Calculated properties

Crystal & Space group & Case & Method & Remark & Result & lab value \\
\hline
C & Fd-3m & (110) surface, 5.1 Å film, hydrogen-capped & PBE0@PBE & - & theoretical minimum direct band gap 3.871 eV & bulk C (Fd-3m): smallest direct gap = 7.3 eV (ultraviolet reflectance with Kramers-Kronig analysis) \\
CdHgTe2 & R3m & (11-20) surface, 6.9 Å film & HSE06 & - & theoretical bandgap 1.7 eV & - \\
RuNbO4 & Cmmm, no. 65 & neutral Ru-site vacancy, 24-atom cell, from the pure elements & LAK & doubtful: it includes the strain energy of another functional's geometry & energy of formation 2.4 eV & - \\
boron nitride (BN) & F-43m, no. 216 & (110) surface, 7.7 Å film & HSE03 & - & theoretical minimum direct band gap 4.283 eV & BN (hexagonal (layered), P63/mmc): smallest direct gap = 6.42 eV (film, 300 K, photocurrent excitation spectroscopy) \\
Si3GeCSn & Cm, no. 8 & - & PET-OMat-S (machine-learned potential) & - & B0 83 GPa & - \\
ordered Hf0.5Zr0.5C & P4/mmm, no. 123 & (110) surface, 9.3 Å film & PBE & - & work function φ 4.0 eV & - \\
AgBiPI & R3m, no. 160 & (11-20) surface, 4.1 Å film & HSE06 & - & theoretical minimum direct band gap 1.549 eV & - \\
In3Ga2As3Sb2 & Cm, no. 8 & neutral In on the Sb site (next to 4 In), 30-atom cell & PBEsol & doubtful & total magnetization of the cell 0.444 Bohr magnetons; maximum spin magnetic moment on a single atom 0.061 Bohr magnetons & - \\
face-centered cubic gold & - & (111) surface, 9.4 Å film & PBE+D3 & - & work function φ 5.2 eV & work function = 5.26 eV (fcc, single crystal, (111) face) \\
Pb5SSe4 & I4/mmm & (110) surface, 12.1 Å film & PW91 & - & electron affinity (EA) 3.4 eV & - \\
Bi2Sb2STe2Se3 & Pm, no. 6 & - & PBE+D3(BJ) & doubtful: the gap is so narrow that the bands may be inverted & hole effective mass mh* harmonically averaged over directions 0.150 mₑ & - \\
SnGe2SiO8 & C2, no. 5 & - & MACE-MPA-0 (machine-learned potential) & - & θD from elastic constants 320.7 K & - \\
alpha-cristobalite GeO2 & P41212 & (001) surface, 5.5 Å film & PBE & - & γ_surf 1.4 J/m² & - \\
CaBi2Pb & P4/mmm, no. 123 & - & PBEsol & - & density of states N(E) averaged over approximately EF ± 0.4 eV 0.549 states/eV per atom & - \\
tungsten monocarbide (WC) & - & thin (11-20)-oriented layer, about 9 Å thick, with As for the outermost C & PBE & - & density of states N(E) averaged over approximately EF ± 0.2 eV 0.448 states/eV per atom & - \\
GeSnSSe & R3m & (11-20) surface, 4.0 Å film & LDA & - & E_vac − E_VBM 4.9 eV & - \\
Li2InFeO4 & F222, no. 22 & Fe-site Ti, 1 in 4 & PBE & doubtful: the moment doesn't fit the electron count, so bands are partly filled on this k-mesh & total magnetization of the cell 4.228 Bohr magnetons; maximum spin magnetic moment on a single atom 3.822 Bohr magnetons & - \\
hexagonal gallium monotelluride & P63/mmc, no. 194 & ultrathin sheet, 3 layers & r2SCAN+rVV10 & - & electron affinity (EA) 4.2 eV & - \\
cesium hexaiodoplatinate(IV) (Cs2PtI6) & Fm-3m, no. 225 & - & PBEsol & - & longitudinal acoustic velocity (polycrystalline average) 1.833 km/s; transverse acoustic velocity vT in polycrystalline form 1.031 km/s; θD from elastic constants 99.89 K & - \\
WCoAl & P3112 & (0001) surface, 6.4 Å film & EAM (force field) & - & γ_surf 1.6 J/m² & - \\
ordered In0.8Al0.2As & I-4m2, no. 119 & - & PET-OMat-S+D3(BJ) (machine-learned potential) & - & formation enthalpy -0.2 eV atom⁻¹ & - \\
Cd3SSeTe & P3m1, no. 156 & Te-site Sb, under -1.5% of biaxial strain in the (0001) plane (on the ordered crystal's own axes), 1 in 4 & LDA & doubtful: the moment doesn't fit the electron count, so bands are partly filled on this k-mesh & total magnetization of the cell 0.667 Bohr magnetons; maximum spin magnetic moment on a single atom 0.128 Bohr magnetons & - \\
rock salt baria & - & - & PBE & - & B0 68 GPa & bulk modulus = 66.2 GPa (6-coordinated) \\
Ge2Si & C2/m, no. 12 & Si-site Mn (next to 4 Ge), 25% Mn & SCAN & - & total magnetization of the cell 3.073 Bohr magnetons; maximum spin magnetic moment on a single atom 3.527 Bohr magnetons & - \\
Cd3ZnSe4 & Cm & (010) surface, 4.2 Å film & HSE06@PBE & - & electron affinity (EA) 3.4 eV & - \\
In3Ga2AlN6 & Cm, no. 8 & - & PET-OMat-S (machine-learned potential) & - & isotropic shear modulus μ (Hill approximation) 74.80 GPa; Young's modulus (Voigt–Reuss–Hill average) 190.9 GPa & - \\
NbWSe2Te2 & P3m1, no. 156 & neutral Te on the Nb site, 24-atom cell, from the pure elements & rev-vdW-DF2 & - & energy of formation 3.5 eV & - \\
magnesium monosulfide (MgS) & P63mc, no. 186 & (10-10) surface, 10.4 Å film & PBEsol & - & γ_surf 0.7 J/m² & - \\
ordered Mg0.75Zn0.25O & Pm-3m, no. 221 & Zn-site Li, 1 in 4 & r²SCAN & - & substitution energy 0.0 eV & - \\
AuCuGe2 & P-3m1, no. 164 & (10-10) surface, 10.3 Å film & PBE & doubtful & density of states N(E) averaged over approximately EF ± 0.2 eV 0.356 states/eV per atom & - \\
Zr2S3Te & P3m1 & neutral Zr vacancy (3-fold site), 24-atom cell & optB88-vdW & doubtful & density of states N(E) averaged over approximately EF ± 0.4 eV 0.242 states/eV per atom & - \\
K2TaNbO6 & P4/mmm & - & PBE & - & formation enthalpy -2.6 eV atom⁻¹ & - \\